Calculated properties

| compound | space group | system | theory | remark | result | expt. |
|---|---|---|---|---|---|---|
| ordered Ba0.5Sr0.5Hf0.5Ti0.5O3 | Pmm2 | - | GGA-PBE | doubtful: it includes the strain energy of another functional's geometry | formation enthalpy -3.25 eV per atom | - |
| AsB2N | C2/m | (0 1 0) surface plane, film thickness 4.0 Å | DFT-LDA | - | electron work function 4.89 eV | - |
| molybdenum phosphide | P3m1 | S on the P site, -0.8% biaxial strain in the (0001) plane, 1/18 doping | PET-MAD-S 1.6 (machine-learned potential) | - | energy of substitution 0.49 eV | - |
| bismuth triiodide | P-31m | 2D sheet, 2L | SCAN | - | valence band maximum below the vacuum level 6.62 eV | BiI3 (R-3): ionisation energy 6 eV (film, ultraviolet photoelectron spectroscopy) |
| ilmenite FeO3Ti | - | (10-11) surface plane, film thickness 8.3 Å | r2SCAN meta-GGA | - | calculated bandgap energy 0.20 eV | - |
| Ge2IrNi3Si2 | Pm | - | GGA-PBE | - | mean Ir–neighbor distance (10 nearest neighbors) 2.608 angstrom | - |
| Ag4LiMg3 | Im-3m | - | GGA-PBE | - | D(E) averaged from about 0.4 eV below to about 0.4 eV above E_F 0.307 states/eV per atom | - |
| ordered Sb2Se0.5Te2.5 | C2/m | - | GGA-PBE | - | volume per atom 33.4 Å^3/atom | - |
| K3Cl2Br | P-6m2 | neutral Br interstitial, 24-atom cell | PW91 | doubtful | total magnetic moment per cell 0.333 μB; maximum local spin moment 0.075 μB | - |
| AuCuSn2 | P312 | (11-20) surface plane, film thickness 3.7 Å | DFT-LDA | doubtful: it includes the strain energy of another functional's geometry | γ_surf 0.77 J m-2 | - |
| CdZn2S2Se | P3m1 | Al substituting for Zn (next to 3 S and 1 Se), 1 in 8 | GGA-PBEsol | - | calculated width of the largest electronic gap close to E_F 1.028 eV; calculated gap between the highest occupied and lowest unoccupied levels 0.000 eV | - |
| ordered MoS1.25Se0.75 | P3m1 | - | rev-vdW-DF2 | - | a-axis lattice constant 3.216 angstrom; unit-cell parameter c 25.17 angstrom | - |
| stishovite (SiO2) | P42/mnm | (100) surface, 6.3 Å film | r2SCAN meta-GGA | - | valence band maximum below the vacuum level 9.16 eV | SiO2 (amorphous): ionisation energy 9.4 eV |
| CaCu5 | P6/mmm | neutral interstitial Cu, simulation box of 36 atoms | r2SCAN meta-GGA | - | D(E) averaged from about 0.4 eV below to about 0.4 eV above E_F 0.383 states/eV per atom | - |
| LaO8Si2Ta | I-4m2 | - | SevenNet-0+D3(BJ) (machine-learned potential) | - | formation enthalpy -2.93 eV per atom | - |
| CoGeNiSi | P21 | (1 0 0) surface plane, film thickness 4.5 Å | r2SCAN meta-GGA | doubtful: it includes the strain energy of another functional's geometry | γ_surf 1.04 J m-2 | - |
| Mo2Ta | Fmmm | (1 0 0) surface plane, film thickness 7.9 Å | MACE-MPA-0 (machine-learned potential) | - | γ_surf 3.37 J m-2 | - |
| AgCuHf4 | C2/m | (1 0 0) surface plane, film thickness 22.7 Å | GGA-PBEsol | - | electron work function 3.96 eV | - |
| GaAlAsSb | P3m1 | - | GGA-PBEsol | - | G_VRH 34.12 GPa; Young's modulus (Voigt–Reuss–Hill average) 86.23 GPa; elastic tensor component C11 112.2 GPa; elastic tensor component C12 40.70 GPa; elastic tensor component C13 28.23 GPa | - |
| layered lithium niobite | - | (11-20) surface plane, film thickness 7.2 Å | r2SCAN meta-GGA | - | electron affinity 2.48 eV | - |
| ordered SnSi1.5Ge0.5C2 | P3m1 | (11-20) surface plane, film thickness 5.2 Å | GGA-PBE | - | γ_surf 1.11 J m-2 | - |
| diiridium phosphide | Fm-3m | (1 1 1) surface plane, film thickness 12.9 Å | GGA-PBE | - | electron work function 4.96 eV | - |
| ordered Ga0.5Al0.5As | Pmn21 | (1 0 0) surface plane, film thickness 6.1 Å | HSE06@PBE | - | calculated smallest direct gap 0.949 eV | - |
| cristobalite-type boron arsenate | - | (1 0 0) surface plane, film thickness 9.0 Å | GGA-PBE | - | valence band maximum below the vacuum level 8.43 eV | - |